Simulation summary

[optB86b-vdW] Pt2Pd2Zn in Immm, No. 71: computed band gap = 0.00 eV
[SevenNet-l3i5 (machine-learned potential)] Nb2CSb MAX phase in P63/mmc: ΔEf = -0.45 eV atom⁻¹
[SevenNet-l3i5 (machine-learned potential)] LiY2RuO6 in P21/c (remark: not the ground state): atomic volume = 11.7 A^3/atom
[DFT-PBEsol] VFeSb in P63/mmc, No. 194, uniaxial [1-100] strain of -3%: electronic density of states near the Fermi level (within about 0.2 eV) = 1.382 states/eV per atom, ΔE vs. the undeformed cell = 7.149 meV/atom, σ (uniaxial, tension positive) = -5.195 GPa
[DFT-PBEsol] SrMo2Si2C in P4/mmm, No. 123: lowest optical-branch frequency at the BZ center (negative for an imaginary mode) = 139.2 cm⁻¹, phonon-induced electrical resistivity parallel to the basal plane at 300 K = 25.79 μΩ·cm, 300 K lattice-scattering resistivity along c = 82.65 μΩ·cm, dimensionless electron–phonon coupling λel-ph = 0.410, electronic mean free path ℓ at 300 K = 5.411 nm
[DFT-HSE06] AlBNP in Pmm2, -2% biaxial strain in the (010) plane: computed band gap = 0.00 eV
[DFT-PBEsol] BaMn2PbGe in Cmcm (remark: not the ground state): net magnetization = 1.31 μB per atom
[DFT-PBEsol] Ti3CN2 in P-3m1, No. 164: (ρλ)_ab = 7.820 10⁻¹⁶ Ω m², ρλ along the c-axis = 7.497 10⁻¹⁶ Ω m², ν (Hill average) = 0.212, longitudinal wave velocity of the polycrystalline aggregate = 10.26 km s⁻¹, isotropic aggregate VS = 6.206 km s⁻¹, Debye temperature from elastic constants = 964.6 K
[DFT-r2SCAN] anatase-type ZrO2: lowest optical-branch frequency at the BZ center (negative for an imaginary mode) = 135.5 cm⁻¹, orientationally averaged electronic relative permittivity εr,∞ = 4.122, static refractive index n(0) averaged over directions = 2.030, Δn (ne − no) = -0.037 [experiment: ZrO2 (phase not stated): electronic permittivity 4.84, refractive index 2.05, size of the birefringence 0.07]
[DFT-PBEsol] Ti2PdAl3 in R-3m, No. 166, using the Zr2PdAl3 cell parameters: electronic density of states near the Fermi level (within about 0.2 eV) = 0.848 states/eV per atom, spin polarisation in the vicinity of the Fermi level = -7.16 %, maximum spin magnetic moment on a single atom = 0.766 μB
[DFT-r2SCAN] ScAu4 in I4/m, +2.4% uniaxial strain along [110]: atomic volume = 17.8 A^3/atom
[M06] Al2CO in R-3m, No. 166, biaxially strained by +1% in the (11-20) plane: computed band gap = 2.53 eV
[DFT-r2SCAN] fcc Ir, biaxially strained by -1.6% in the (111) plane: lattice constant a = 3.816 angstrom, volumetric mass density = 22.98 g/cm3, average nearest-neighbor distance = 2.675 angstrom, minimum first-shell coordination distance d_min of Ir = 2.675 angstrom, first-shell Ir bond distance (max.) = 2.721 angstrom, strain perpendicular to the (111) plane = 0.908 % [experiment: unstrained Ir (Fm-3m): a = 3.839 Å (293 K); unstrained Ir (fcc, Fm-3m): density 22.6 g/cm³ (293 K)]
[DD-PBE0] PbGeCl2I2 in P-1, No. 2: computed direct gap Eg,dir = 3.489 eV
[DFT-r2SCAN] Ta3VC2 in Pm, No. 6: atomic volume = 13.1 A^3/atom
[rev-vdW-DF2] Sn6As5P in Cm (remark: doubtful: it includes the strain energy of another functional's geometry): ΔEf = -0.03 eV atom⁻¹
[evGW@r2SCAN] Sc2InAlN4 in Pm, No. 6: computed direct gap Eg,dir = 3.387 eV
[DFT-r2SCAN] GaAl4PSb4 in R3m, No. 160, biaxially strained by +2% in the (0001) plane: strain perpendicular to the (0001) plane = -0.950 %
[SevenNet-l3i5 (machine-learned potential)] LaNi2Sn in R-3m, No. 166: lowest optical-branch frequency at the BZ center (negative for an imaginary mode) = 67.62 cm⁻¹
[DFT-r2SCAN] Sr2Mg3O5 in Immm, No. 71, uniaxial [001] strain of +1.6%: lowest optical-branch frequency at the BZ center (negative for an imaginary mode) = -87.99 cm⁻¹, orientationally averaged electronic relative permittivity εr,∞ = 3.438, static refractive index n(0) averaged over directions = 1.854
[MACE-MPA-0 (machine-learned potential)] Rb3ClI2 in P-3m1: atomic volume = 46.0 A^3/atom
[DFT-PBEsol] CsLaS2 in R-3m, No. 166, using the CsErS2 cell parameters: average nearest-neighbor distance = 2.935 angstrom, mean distance between the lanthanum site and the 6 closest atoms = 2.808 angstrom
[DFT-PBEsol] Tl2BiOF5 in I4mm, No. 107: atomic volume = 19.4 A^3/atom
[DFT-r2SCAN] ZnIn2Se4 in P-42m, No. 111, biaxially strained by +2% in the (001) plane: lowest optical-branch frequency at the BZ center (negative for an imaginary mode) = 56.06 cm⁻¹
[DFT (LDA)] CMo2 in P-3m1, No. 164: lowest optical-branch frequency at the BZ center (negative for an imaginary mode) = 201.4 cm⁻¹
[DFT-r2SCAN] Au3Cu5 in Cmmm, No. 65: atomic volume = 13.8 A^3/atom
[DFT-PBEsol] Ta2AuGa in Cmm2, No. 35: lowest optical-branch frequency at the BZ center (negative for an imaginary mode) = 24.25 cm⁻¹
[DFT-r2SCAN] ZnMg3SeTe3 in Pmm2, No. 25: atomic volume = 30.6 A^3/atom
[DFT-HSE06] Ti4GaSn in P-6m2, -4.5% biaxial strain in the (11-20) plane: electronic density of states near the Fermi level (within about 0.2 eV) = 0.632 states/eV per atom, ΔE vs. the undeformed cell = 63.66 meV/atom, average in-plane stress (σxx + σyy)/2 (tensile > 0) = -14.62 GPa
[optB88-vdW] BiS2 in P21, No. 4: computed band gap = 0.91 eV [experiment: BiS2 (monoclinic high-pressure phase, C2/m): band gap 1.1 eV (powder, UV-Vis-NIR spectroscopy)]
[r2SCAN+D3(BJ)] Ca2AgAlS4 in I-42m: static relative permittivity = 7.0
[AM05] ZrV5 in Cmmm, No. 65: electronic density of states near the Fermi level (within about 0.2 eV) = 1.734 states/eV per atom